PBEsol, Reuss's bound, as under hydrostatic pressure predicts that rhombohedral bismuth (space group R3̄m) has a B0 of 38 GPa. Measurements on it find a bulk modulus of 32.6 GPa.
revPBE+D3 gives CaIrO3 (space group Cmcm) a B0 of 167 GPa. As measured, CaIrO3 (Cmcm) has a bulk modulus of 181 GPa (single crystal, single-crystal compression to 8 GPa).